Calculated properties

B3LYP predicts that barium zinc fluoride in Cmc2$_{1}$ has a static dielectric constant of 13.4.

HSE gives cadmium chromium selenide spinel a static dielectric constant of 11.2. Experimentally, CdCr2Se4 (Fd-3m) has a static permittivity of 14.2 (spinel, 295 K).

r²SCAN gives CTGS in P321 a static dielectric constant of 23.7. When it is measured, the static permittivity is 19.7 (in the basal plane, 4.2 K).

r2SCAN+D3 predicts that dolomite calcium magnesium carbonate has a static dielectric constant of 7.4. Experiment gives it a static permittivity of 6.8 (dolomite, mean value for natural mineral).